{"formula": "Sc2PbS4", "sg": "Pnma", "case": "+2% uniaxial strain along [001]", "xc": "GGA-PBE", "lattice parameter a [Å]": 11.68, "b [Å]": 3.760, "c-axis lattice parameter [Å]": 14.03, "D_calc [g/cc]": 4.585, "average distance from each atom to its closest neighbor [Å]": 2.652, "minimum distance from Sc to its nearest neighbors [Å]": 2.570, "measured": "Sc2PbS4 (Pnma): a = 11.659, b = 3.753, c = 13.693 Å (diffraction, on the paper's own axes); unstrained Sc2PbS4 (orthorhombic): density = 4.711 g/cm³ (X-ray density)"}
{"formula": "orthorhombic lanthanum lutetium oxide", "case": "[010] axis strained uniaxially by +1.5%", "xc": "GGA-PBE", "lattice parameter a [Å]": 5.986, "b [Å]": 8.525, "c-axis lattice parameter [Å]": 5.799, "D_calc [g/cc]": 8.122, "average distance from each atom to its closest neighbor [Å]": 2.244, "minimum distance from Lu to its nearest neighbors [Å]": 2.194}
{"formula": "KNbO3", "sg": "Pm-3m", "xc": "GGA-PBEsol", "lattice parameter a [Å]": 3.984, "D_calc [g/cc]": 4.728, "average distance from each atom to its closest neighbor [Å]": 2.157, "minimum distance from Nb to any other atom [Å]": 1.992, "measured": "a = 4.018 Å (cubic perovskite), density = 4.634 g/cm³ (cubic perovskite, calculated from crystal structure)"}
{"formula": "WMoN₃F₃", "sg": "Cm, #8", "case": "(100) biaxial strain, ε = -1.2%", "xc": "GGA-PBEsol", "lattice parameter a [Å]": 7.831, "b [Å]": 7.889, "c-axis lattice parameter [Å]": 3.896, "D_calc [g/cc]": 5.227, "average distance from each atom to its closest neighbor [Å]": 1.852, "minimum distance from N to its nearest neighbors [Å]": 1.703}